DFT results

| compound | symmetry | system | functional | remark | result | experiment |
|---|---|---|---|---|---|---|
| TaSe2 | - | sheet, +1.2% biaxial strain in its plane | PBE | - | computed energy band gap 0.00 eV | - |
| HfZrSn2O8 | P2 | - | LDA | doubtful | hole effective mass (harmonic mean over directions) 1.957 m_e | - |
| Cd₄SSeTe₂ | P4/mmm | - | SevenNet-l3i5 (machine-learned potential) | - | bulk elastic modulus 58 GPa | - |
| TiW$_{2}$VSi$_{4}$ | No. 25 | - | rVV10 | doubtful: it includes the strain energy of another functional's geometry | formation enthalpy -0.11 eV atom⁻¹ | - |
| holmium arsenide | No. 225 | -3% (110) biaxial strain | PBEsol | not the ground state | ρ 8.842 g cm⁻³; avg. NN distance r$_{NN}$ 2.777 angstrom; shortest Ho nearest-neighbour distance 2.777 angstrom; largest Ho–ligand distance in the first coordination shell 2.850 angstrom | - |
| TaSi$_{3}$C$_{4}$ | No. 156 | - | PBE | - | ρ 5.675 g cm⁻³; avg. NN distance r$_{NN}$ 1.929 angstrom; lattice constant a 3.151 angstrom; unit cell dimension c 10.66 angstrom; mean distance d$_{avg}$ of the 4 nearest atoms from the Ta site 2.079 angstrom | - |
| Sc$_{2}$InN$_{3}$ | No. 164 | - | PET-OMat-S (machine-learned potential) | - | elastic constant C$_{44}$ 89.78 GPa; Voigt-Reuss-Hill Poisson ratio ν$_{VRH}$ 0.246; longitudinal sound velocity v$_{l}$ (polycrystalline) 7.574 km s⁻¹; transverse acoustic velocity v$_{T}$ in polycrystalline form 4.395 km s⁻¹; Debye temperature (elastic) 633.8 K | - |
| Fe$_{3}$Ni$_{2}$ | No. 69 | -0.5% (001) biaxial strain | EAM (force field) | - | E(ε) − E(0) 0.660 meV per atom; mean in-plane stress σ$_{∥}$ (positive = tensile) -1.895 GPa | - |
| potassium hexahydridoplatinate | No. 225 | - | PET-MAD-S 1.6 (machine-learned potential) | - | V/N 14.8 Å³/atom | - |
| tetragonal hafnium oxide | - | +3% shear, axes [001] and [100] | HSE06@PBE | - | computed energy band gap 6.49 eV | unstrained HfO2 (phase not stated): band gap 5.93 eV |
| half-Heusler TiPtGe | - | - | rSCAN | - | V/N 17.5 Å³/atom | - |
| NaLiCu2Se2 | P4mm | -3% uniaxial strain along [001] | PW91 | - | V/N 18.0 Å³/atom | - |
| Cd$_{2}$ZnSe$_{3}$ | No. 156 | - | PBEsol | - | computed lowest direct band-gap energy E$_{dir}$ 0.563 eV | Cd2ZnSe3 (alloy, P63mc): band gap 1.99 eV (295 K, photoluminescence) |
| NaMgVO$_{4}$ | No. 63 | -1% [001] uniaxial strain | PBEsol | - | largest V–ligand distance in the first coordination shell 1.752 angstrom; average lateral strain 0.230 % | - |
| WMoSb2I2 | P-6m2 | - | rev-vdW-DF2 | - | V/N 24.4 Å³/atom | - |
| TiPBr | No. 187 | +0.75% (0001) biaxial strain | rVV10 | - | frequency of the lowest Γ-point optical mode (negative values denote imaginary frequencies) 12.84 cm^-1 | - |
| Al3As2Sb | Pm | - | r2SCAN | - | formation enthalpy -0.48 eV atom⁻¹ | - |
| ordered Sn$_{0.25}$Si$_{0.75}$O$_{2}$ | No. 65 | - | PBEsol | - | V/N 8.9 Å³/atom | - |
| MgBiSbSe$_{4}$ | No. 12 | -1% [100] uniaxial strain | PBE | doubtful: the differences between the cells may be largely numerical noise or rounding | hole effective mass (harmonic mean over directions) 1.049 m_e | - |
| CsCl-type CsBr | Pm-3m | on the lattice of CsCl | PBEsol | without LO-TO splitting | highest Γ-point phonon frequency 97 cm^-1 | unstrained CsBr (Pm-3m): highest zone-centre phonon 76.39 cm⁻¹ (measured phonon dispersion) |
| pyrite-type ruthenium disulfide | - | - | PET-OMat-S (machine-learned potential) | - | V/N 15.0 Å³/atom | volume 14.72 Å³/atom (diffraction) |
| tin monoxide | - | nanosheet | HSE06 | - | computed energy band gap 3.98 eV | - |
| ordered Zn$_{0.8}$Hg$_{0.2}$S | No. 119 | - | PBE | - | CBM effective mass 0.14 m_e | - |
| CSi5 | P31m | - | PBE | - | ρ 2.539 g cm⁻³; avg. NN distance r$_{NN}$ 2.106 angstrom; lattice constant a 6.196 angstrom; unit cell dimension c 5.996 angstrom; mean distance d$_{avg}$ of the 4 nearest atoms from the C site 2.003 angstrom | - |